First-principles data

When a (001)-oriented surface of orthorhombic Rb5TlSe4 in Pmmn, No. 59 is calculated with r²SCAN+rVV10, the surface energy is 0.31 J m⁻².
In the lab, Ti (P6/mmm) shows a shear modulus of 60 GPa (polycrystal, resonant ultrasound) and a Young's modulus of 152 GPa (polycrystal, resonant ultrasound). When hexagonal titanium in P6/mmm, No. 191 (spin-unpolarized) is calculated with r2SCAN meta-GGA, the shear elastic modulus is 70.5 GPa and the Young's modulus is 176 GPa.
Measurements on SiO2 (P3221) find a volume of 12.57 Å³/atom (diffraction). When low quartz (silica) is calculated with r2SCAN meta-GGA, the atomic volume is 12.7 Å³ per atom.
When orthorhombic YCr2B6 in Immm, No. 71 is calculated with DFT (PBEsol), the shear elastic modulus is 184.6 GPa and the Young's modulus is 443 GPa.
We ran r2SCAN meta-GGA on orthorhombic MnFe2B4 in Immm, No. 71 and found that its crystallographic density D_x is 6.28 g/cm³, its decomposition energy (negative if stable) is 31 meV per atom, its cohesive energy per atom is 5.61 eV per atom and its DOS(E_F) is 0.26 per eV per atom.
When rhombohedral CdInAsS in R3m, No. 160 is calculated with AFQMC on cohesion (with the RPA's size correction), the AFQMC atomization energy per atom is 2.971 eV per atom and the ratio of the correlation contribution to the total cohesive energy is 45 %.
Measurements on Ba3(PO4)2 (R-3m) find a volume of 14.64 Å³/atom (diffraction). We ran r2SCAN meta-GGA on Ba3(PO4)2 in R-3m and found that its atomic volume is 14.7 Å³ per atom.
When orthorhombic Ga2SiSe in Pna2_1, No. 33 is calculated with r²SCAN+rVV10, the atomic volume is 22.9 Å³ per atom.
We ran HSE06 hybrid DFT on orthorhombic CuPS in Pnma, No. 62 and found that its calculated band-gap energy is 0.55 eV.
When monoclinic Sc4GaTe3 in P2/c, No. 13 is calculated with r2SCAN meta-GGA, the ΔE_f is -1.17 eV per atom.
When the (1-10) surface of C18H5BO2NSClF10 in P-1 is calculated with r²SCAN+rVV10, the surface energy is 0.13 J m⁻².
We ran r2SCAN meta-GGA on triclinic lithium cadmium borate in P-1, No. 2 and found that its shear elastic modulus is 35 GPa and its Young's modulus is 92 GPa.
Experimentally, AlSb (F-43m) has a bulk modulus of 58.17 GPa and a volume of 28.86 Å³/atom (diffraction). When aluminum antimonide is calculated with AFQMC on the volume (with the RPA's size correction), the AFQMC bulk modulus is 62.5 GPa, the AFQMC equilibrium volume is 28.84 Å³ per atom and the relative AFQMC correction to the equilibrium volume is -2.1 %.
When cubic Ti6InBi in Pm-3, No. 200 is calculated with DFT (PBEsol), the atomic volume is 17.7 Å³ per atom.
When rhombohedral ordered Mg0.5Zn0.5Te0.5Se0.5 in R3m, No. 160 is calculated with r²SCAN+rVV10, the shear elastic modulus is 20 GPa and the Young's modulus is 53 GPa.
We ran r²SCAN+rVV10 on orthorhombic Ag3PTe4 in Pmn2_1, No. 31 and found that its atomic volume is 29.7 Å³ per atom.